Calculated properties

Compound	Space group	System	Method	Remark	Result	expt.
Al2B3N3P2	Cm, no. 8	15 GPa	DFT-r2SCAN	doubtful	electron effective mass 0.48 electron masses	-
Ti2HfPb3O9	Cmmm, no. 65	-	BLYP	doubtful	electron effective mass 0.80 electron masses	-
AgLiSe	P4/nmm, no. 129	+2% (001) biaxial strain, out-of-plane dimension fixed	DFT-PBEsol	-	mean distance to the nearest neighbour 2.610 Å; shortest distance from Ag to its first shell of neighbours 2.678 Å; longest distance from Ag to its first shell of neighbours 3.036 Å	-
WZrS4	P2/m, no. 10	1 GPa	rev-vdW-DF2	-	longest distance from Zr to its first shell of neighbours 2.542 Å; change in volume -2.245 %	-
Hg2Cd3S3Se2	R3m, no. 160	-1.5% (0001) biaxial strain, out-of-plane dimension fixed	Stillinger-Weber (force field)	-	lowest optical phonon at the zone centre (negative if imaginary) 35.39 cm⁻¹	-
MnO2 (manganese(IV) oxide)	Pnnm, no. 58	-	DFT-HSE06	-	largest spin moment on one atom 2.835 μB	MnO2 (P42/mnm): ordered moment = 2.34 μB (for Mn)
PtMo	P-6m2, no. 187	-	DFT-PBE	-	volume 15.5 Å³ per atom	-
LiV2O5	Pmmn	-	DFT-PBE	-	largest spin moment on one atom 0.601 μB	-
HgSr2H6	I4/mmm, no. 139	with the lattice vectors of Ba2HgH6	LAK	-	theoretical band gap 0.55 eV	-
Rb4PBr	P-6m2, no. 187	-	DFT-PBEsol	-	density 3.441 g/cm³; mean distance to the nearest neighbour 3.367 Å; lattice constant a 5.773 Å; lattice constant c 7.570 Å; mean distance from the Br site to its 3 nearest neighbours 3.333 Å	-
Bi2Te3 (dibismuth tritelluride)	-	two-dimensional crystal	PET-OMAD-S+D3(BJ) (machine-learned potential)	without LO-TO splitting	highest zone-center phonon 162 cm⁻¹	-
NbS2	P-3m1	-	GFN1-xTB (tight binding)	-	density of states within about 0.2 eV of the Fermi level 1.103 states/eV per atom; mean Fermi velocity 2.107 10⁵ m/s; shear modulus (Hill average) 31.57 GPa; Young's modulus (Hill average) 83.71 GPa; elastic constant C11 119.3 GPa; elastic constant C12 41.13 GPa	-
R8 Si	R-3	at 2.5 GPa	DFT-PBE	without LO-TO splitting	highest zone-center phonon 489 cm⁻¹	Si (diamond cubic, Fd-3m) at ambient pressure: highest zone-centre phonon = 520 cm⁻¹ (single crystal, micro-Raman)
MoSiC2	P63mc, no. 186	6 GPa	DFT-PBEsol	-	theoretical band gap 0.00 eV	-
LuLaRu6Si4	P6/mmm	at 4.5 GPa	revTPSS	-	density of states within about 0.4 eV of the Fermi level 0.788 states/eV per atom	-
Sn3Ga	Fm-3m, no. 225	-	DFT-PBE	-	formation energy 0.09 eV per atom	-
CaGa2P2	P63/mmc	+2.4% biaxial strain in the (0001) plane	PBE+D3	-	lowest optical phonon at the zone centre (negative if imaginary) 55.55 cm⁻¹	-
CdI2-type hafnium(IV) sulfide	-	under +3.38% shear between [1-100] and [11-20]	DFT (LDA)	-	theoretical smallest direct gap 1.483 eV	-
PdCo2	P-3m1, no. 164	-	DFT (LDA)	-	lattice constant a 2.564 Å; lattice constant c 6.142 Å; density 10.65 g/cm³; mean distance to the nearest neighbour 2.431 Å; shortest distance from Pd to its first shell of neighbours 2.564 Å; longest distance from Pd to its first shell of neighbours 2.609 Å	-
GaAlSb2	C2/m	-1% biaxial strain in the (001) plane	DFT-PBE	-	volume 23.4 Å³ per atom	-
CaLaAuSi3	Amm2	-	DFT (LDA)	-	formation energy -0.72 eV per atom	-
SnSi2O6	C2, no. 5	(001)-plane biaxial strain: -1.5%	optB88-vdW	-	volume 13.4 Å³ per atom	-
SiO2	I41/amd	at 1.5 GPa	DFT-PBE	doubtful	enthalpy relative to the Fd-3m structure 151.8 meV/atom	-
GeSi3	P3m1	+2.4% biaxial strain in the (0001) plane, other dimensions held	DFT-PBEsol	-	lowest optical phonon at the zone centre (negative if imaginary) 82.36 cm⁻¹	-